DFT results

Calculations on rhombohedral Cd<sub>6</sub>S<sub>5</sub>Se [R3m] with Stillinger-Weber (force field) yield a volume of 25.3 Å³/atom. With PET-MAD-S 1.6 (machine-learned potential), we obtain for rhombohedral ordered GeS<sub>0.25</sub>Se<sub>0.25</sub>Te<sub>0.5</sub> [R3m] (R3m atomic arrangement with 20% mixed pairs) a volume of 25.1 Å³/atom. With MS2, we obtain for fcc Fe [Fm-3m] (-1.5% uniaxial deformation along [110]) a volume of 12.0 Å³/atom. In experiments on unstrained Fe (Fm-3m), the volume is 11.58 Å³/atom (diffraction). With HSEsol, we obtain for cubic BaPdZn<sub>3</sub> [Pm-3m] (P = 4 GPa) a volume of 21.7 Å³/atom.